Calculations on HfSnWSe₆ (No. 156) with LAK (remark: doubtful: it includes the strain energy of another functional's geometry) yield a ΔHf of -0.59 eV per atom. With DFT (PBEsol), we obtain for Mo₂WN₃ (No. 36) ((001) plane strained biaxially by -0.75%) an electronic density of states near the Fermi level (within about 0.4 eV) of 0.453 states/eV per atom, an elastic strain energy of 2.709 meV/atom and a ⟨σ∥⟩ (tension positive) of -5.560 GPa. Calculations on a freestanding sheet of ordered AlSe₀.₅S₀.₅ with DFT (PBE) yield a calculated Eg (direct) of 2.735 eV. Calculations on BaCeO2F2 (R3m) (+0.5% biaxial strain in the (10-10) plane) with PET-OMat-S (machine-learned potential) yield an elastic strain energy of 0.244 meV/atom and a ⟨σ∥⟩ (tension positive) of 0.458 GPa. Calculations on Li6FePb2 (P-62m) with DFT (PBEsol) yield a density of 5.071 g/cc, an average nearest-neighbor distance of 2.817 Å, an a of 8.142 Å, a cell length c of 2.920 Å and an average Fe-site bond length (11 nearest neighbors) of 2.812 Å. With DFT (PBEsol), we obtain for Ga₃InAs₂Sb₂ (No. 6) ((001) plane strained biaxially by -2%) a calculated energy band gap of 0.00 eV. With DFT (PBEsol), we obtain for Co₆WTa (No. 187) (ε_[0001] = -1%, uniaxial) a mean lateral strain ε_lat of 0.251 %. As measured, CrKF3 (I4/mcm) at ambient pressure has a volume of 14.69 Å³/atom (diffraction). With DFT (PBEsol), we obtain for cubic perovskite CrKF₃ (under 4 GPa) an atomic volume of 13.4 Å³/atom. With DFT (PBE), we obtain for ordered Sn₀.₅Si₀.₅O₂ (No. 173) ((0001) plane strained biaxially by -1%) an atomic volume of 19.5 Å³/atom. With DFT (PBEsol), we obtain for ordered SnS₀.₅Se₀.₅ (No. 166) an atomic volume of 25.0 Å³/atom. Calculations on ordered Al₀.₅In₀.₅As (No. 164) with rVV10 yield an electronic density of states near the Fermi level (within about 0.2 eV) of 0.454 states/eV per atom. With optB88-vdW, we obtain for CoCu (P3m1) (+1.5% biaxial strain in the (0001) plane) an electronic density of states near the Fermi level (within about 0.2 eV) of 0.750 states/eV per atom, a spin polarization around the Fermi energy of -55.16 %, a max. atomic spin moment ms of 1.580 μ_B, an elastic strain energy of 4.925 meV/atom and a ⟨σ∥⟩ (tension positive) of 4.929 GPa. Experimentally, C (cubic, Fd-3m) has a bulk modulus of 442 GPa (298 K). Calculations on C (R-3) with MACE-MPA-0 (machine-learned potential) yield a K0 of 421 GPa. With DFT (PBE), we obtain for t-ZrO₂ ((001) plane strained biaxially by +1.5%) (remark: doubtful) a lowest optical-branch frequency at the BZ center (negative for an imaginary mode) of 29.91 1/cm. Calculations on WTaCN (No. 25) ((001) plane strained biaxially by -1%) with MACE-MPA-0 (machine-learned potential) yield an elastic strain energy of 4.358 meV/atom and a ⟨σ∥⟩ (tension positive) of -6.662 GPa. With DFT (r2SCAN), we obtain for InCuCl₄ (No. 10) (remark: doubtful: it includes the strain energy of another functional's geometry) a ΔHf of -1.06 eV per atom. Calculations on SnTiS₄ (No. 164) with DFT (PBE) yield a calculated energy band gap of 0.23 eV. Calculations on Pb2TiAsO6 (Fm-3m) (at 4 GPa) with DFT (PBE) yield an electronic density of states near the Fermi level (within about 0.2 eV) of 0.162 states/eV per atom. With PBE+D3(BJ), we obtain for PtNbS₄ (No. 10) a density of 6.133 g/cc, an average nearest-neighbor distance of 2.422 Å, an a of 5.427 Å, a unit-cell edge length b of 3.493 Å, a cell length c of 5.946 Å and an interaxial angle β in the conventional cell of 90.85 degrees. Calculations on ordered CdTe₀.₇₅Se₀.₂₅ (No. 215) (using the Hg₄Te₃Se cell parameters) with DFT (r2SCAN) yield a me* of 0.09 m_0. With DFT (LDA), we obtain for Ga₂PdLi (No. 225) an electronic density of states near the Fermi level (within about 0.2 eV) of 0.215 states/eV per atom and a mean magnitude of the group velocity on the Fermi surface of 10.89 10⁵ m/s. Calculations on PaN (No. 186) with DFT (r2SCAN) yield an electronic density of states near the Fermi level (within about 0.2 eV) of 1.178 states/eV per atom, a mean magnitude of the group velocity on the Fermi surface of 2.022 10⁵ m/s, a Hill shear modulus of 41.63 GPa, a Hill-averaged Young's modulus of 113.3 GPa, a ΔE relative to the B1 phase of 510.1 meV/atom and a Poisson's ratio from the Hill-averaged bulk and shear moduli of 0.361. With PW91, we obtain for AuRbSe (No. 63) ((100) plane strained biaxially by +0.8%) a hole effective mass mh* harmonically averaged over directions of 0.919 m_0, an elastic strain energy of 0.491 meV/atom and a ⟨σ∥⟩ (tension positive) of 0.256 GPa. Calculations on Ge₂BiGaTe₅ (No. 156) (ε_[11̄00] = +1%, uniaxial) with DFT (LDA) (remark: doubtful: the cells may differ in a second way, such as a distortion that only some of them made, so their differences needn't come from the stated change) yield an electronic density of states near the Fermi level (within about 0.2 eV) of 0.350 states/eV per atom.